First-principles data

When the TiSi (010) surface in Cmmm (4.1 Å slab) is calculated with PBEsol, the work function is 3.7 eV.
We ran LDA on the Y2Al3As2 (001) surface in C2/m (14.0 Å slab) and found that its work function is 3.9 eV.
When In substituting for Sn (site 2 of 3) in Ge2Sn3SiN8 in Pm (1 in 6) is calculated with PBEsol, the lattice constant a is 8.386 Å, the lattice constant b is 3.202 Å, the lattice constant c is 8.347 Å, the mean distance from the doped site to its 4 nearest neighbours is 2.086 Å and the change in volume per atom is 1.026 %.
When substitutional N on the O site (next to 1 Ti) in Pb2ZrTiO6 in P4mm (16.7% N-doped) is calculated with PBEsol, the net spin moment of the cell is 1 μB.
When the hexagonal BaCl2 (10-10) surface (13.8 Å slab) is calculated with r2SCAN, the ionization potential is 7.2 eV.
We ran PBEsol on the PbSnSeTe (11-20) surface in R3m (6.6 Å slab) and found that its ionization potential is 4.4 eV.
We ran PBE on neutral antisite Al on the P sublattice (next to 2 Al, 1 Ga and 1 In) in InGaAlP3 in Cm (36-atom supercell, referenced to the pure elements) and found that its formation energy is 3.5 eV.
We ran revPBE+D3(BJ) on hcp Al and found that its volume is 15 Å³/atom. In experiments on Al (Fm-3m), the volume is 16.41 Å³/atom (diffraction).
When the InI (001) surface in Cmcm (11.7 Å slab) is calculated with PBEsol, the mean distance to the nearest neighbour is 3.189 Å, the distance between the film's outermost nuclei is 9.339 Å and the shortest distance between two atoms is 3.143 Å.
We ran PBEsol on a neutral O monovacancy in CdFeO2 in R-3m (28-atom supercell, referenced to the pure elements) (remark: doubtful: it includes the strain energy of another functional's geometry) and found that its formation energy is 3.2 eV.
When the In3GaTe2Se2 (100) surface in C2 (4.1 Å slab) is calculated with r2SCAN, the electron affinity is 3.8 eV.
When the (100) surface of monoclinic InGaO3 in C2/m (6.4 Å film) is calculated with PBEsol, the ionization potential is 6.8 eV.
We ran r2SCAN on zinc-blende GaSb and found that its volume is 29 Å³/atom.
When the (100) surface of beta-AgMgSb in P4/nmm (8.9 Å film) is calculated with PBE, the computed band gap is 0.0 eV. Measurements on bulk AgMgSb (I-4c2) find a band gap of 0.16 eV (estimate from experiment).
When ZrB2 in Cmmm is calculated with PBE, the density of states within about 0.4 eV of the Fermi level is 0.099 states/eV per atom, the Drude plasma energy (mean over directions) is 4.343 eV and the resistivity times mean free path, ρλ (mean over directions) is 23.67 10⁻¹⁶ Ω m².
When a neutral Ta monovacancy (14-fold site) in Ta2Ag in Cmmm (36 atoms/cell) is calculated with PBE, the density of states within about 0.4 eV of the Fermi level is 0.933 states/eV per atom.